HSE06 hybrid DFT run on BaMg3Al2Si2O10F2 in P-1 finished: computed minimum direct band gap = 7.01 eV
HSE06 hybrid DFT run on CsTiTaO5 in Pnma finished: computed minimum direct band gap = 4.87 eV
HSE06 hybrid DFT run on MgZnAl4As4Te2 in #26 finished: computed minimum direct band gap = 2.39 eV
HSE06 hybrid DFT run on GaAl2Si2As3 in #31 finished: computed minimum direct band gap = 1.64 eV
HSE06 hybrid DFT run on TlDy2InSe4 in #166 (remark: 4f levels left out) finished: computed minimum direct band gap = 2.25 eV, computed band gap in the presence of spin-orbit coupling = 1.34 eV
HSE06 hybrid DFT run on Be4ON2 in #160 finished: computed minimum direct band gap = 7.11 eV
HSE06 hybrid DFT run on ScRhO3 in P21/c finished: computed minimum direct band gap = 3.44 eV, computed band gap in the presence of spin-orbit coupling = 3.35 eV
HSE06 hybrid DFT run on Ca3WO6 in P21/c finished: computed minimum direct band gap = 4.98 eV, computed band gap in the presence of spin-orbit coupling = 4.70 eV, mass per unit volume = 5.17 g/cm³, E_hull (compound itself excluded from the hull) = 21 meV per atom; vs experiment: band gap 3.6 eV (powder, diffuse reflectance)
r2SCAN+U run on Ba2Fe2GeO7 in #9 finished: computed minimum direct band gap = 2.88 eV
HSE06 hybrid DFT run on β-CuAlO2 finished: computed minimum direct band gap = 2.15 eV
HSE06 hybrid DFT run on Na2HfP2 in #164 finished: computed minimum direct band gap = 1.22 eV
HSE06 hybrid DFT run on MgSiTeO6 in #149 finished: computed minimum direct band gap = 5.33 eV, computed band gap in the presence of spin-orbit coupling = 5.17 eV
HSE06 hybrid DFT run on BaTiF6 in #166 finished: computed minimum direct band gap = 6.85 eV
HSE06 hybrid DFT run on Li2CdGeSe4 in #121 finished: computed minimum direct band gap = 2.44 eV, computed band gap in the presence of spin-orbit coupling = 2.30 eV; vs experiment: Li2CdGeSe4 (Pna21): band gap 2.5 eV (powder, diffuse reflectance); Li2CdGeSe4 (orthorhombic): band gap 2.5 eV
HSE06 hybrid DFT run on GaAl4P5 in #36 finished: computed minimum direct band gap = 2.89 eV
r2SCAN meta-GGA run on Li4CaIn2GeTe4S4 in #111 finished: computed minimum direct band gap = 1.26 eV
HSE06 hybrid DFT run on K2Sn2O3 in #12 finished: computed minimum direct band gap = 1.99 eV, computed band gap in the presence of spin-orbit coupling = 1.79 eV
HSE06 hybrid DFT run on Ba4P2S in Cc finished: computed minimum direct band gap = 1.84 eV
HSE06 hybrid DFT run on Y2HfO5 in Pnma finished: computed minimum direct band gap = 5.29 eV, computed band gap in the presence of spin-orbit coupling = 5.29 eV
HSE06 hybrid DFT run on MgZnO2 in #122 finished: computed minimum direct band gap = 3.76 eV; vs experiment: MgZnO2 (alloy, P63mc): band gap 4.5 eV (film)
HSE06 hybrid DFT run on VO2(M1) in P21/c finished: computed minimum direct band gap = 1.54 eV
r2SCAN meta-GGA run on CoMoN2 in P63/mmc finished: computed minimum direct band gap = 0.07 eV
HSE06 hybrid DFT run on SrCa4O5 in #12 finished: computed minimum direct band gap = 5.48 eV
HSE06 hybrid DFT run on PtZrO4 in #113 finished: computed minimum direct band gap = 2.90 eV
HSE06 hybrid DFT run on CsGaS2-mC64 in C2/c finished: computed minimum direct band gap = 3.75 eV, computed band gap in the presence of spin-orbit coupling = 3.75 eV
HSE06 hybrid DFT run on BiSiTe3 in #148 finished: computed minimum direct band gap = 1.24 eV, computed band gap in the presence of spin-orbit coupling = 0.40 eV; vs experiment: band gap 0.25 eV (infrared absorption edge)
HSE06 hybrid DFT run on SrSi2S5 in #167 finished: computed minimum direct band gap = 3.79 eV, computed band gap in the presence of spin-orbit coupling = 3.79 eV
HSE06 hybrid DFT run on LuAg3Sb2S6 in #146 finished: computed minimum direct band gap = 2.47 eV
HSE06 hybrid DFT run on In2Se2S in #166 finished: computed minimum direct band gap = 1.32 eV, computed band gap in the presence of spin-orbit coupling = 0.81 eV
HSE06 hybrid DFT run on Cd30SnSe21S11 in Cm finished: computed minimum direct band gap = 1.39 eV
HSE06 hybrid DFT run on LiCa2IBr2ClF in P-1 finished: computed minimum direct band gap = 5.76 eV
HSE06 hybrid DFT run on La3Bi5O8I4Cl4 in #35 finished: computed minimum direct band gap = 3.12 eV